Calculated properties

Formula & Space group & System & Functional & Atomic volume [Å³/atom] & lab value \\
\hline
Al2S3 & C2/m & no spin & r²SCAN+rVV10 & 18.7 & - \\
Zn3CoTe5 & P21 & - & r²SCAN+rVV10 & 26.4 & - \\
Ba3Ca2(BO3)3Cl & C2221, no. 20 & - & r²SCAN & 15.5 & - \\
Co2AlGe & Fm-3m, no. 225 & - & r²SCAN & 11.5 & - \\
Ba2Sb2O7 & Imma, no. 74 & - & r²SCAN & 14.8 & - \\
ZrNb2O5 & P21/c & - & r²SCAN & 11.3 & - \\
InSb & R-3m & - & r²SCAN+rVV10 & 35.0 & InSb (F-43m): volume 33.98 Å³/atom (diffraction) \\
PdSi3 & Cmcm, no. 63 & - & r²SCAN & 18.3 & - \\
chlorine trifluoride (ClF3) & P21/c, no. 14 & - & r²SCAN & 15.2 & volume 16.09 Å³/atom (diffraction) \\
Hf2TaFe8Al & P-4m2, no. 115 & - & revTPSS & 13.0 & - \\
PtIn2Se5 & C2/m, no. 12 & - & r²SCAN+rVV10 & 25.1 & - \\
K4CaCr3F12 & R-3, no. 148 & - & r²SCAN+rVV10 & 14.8 & - \\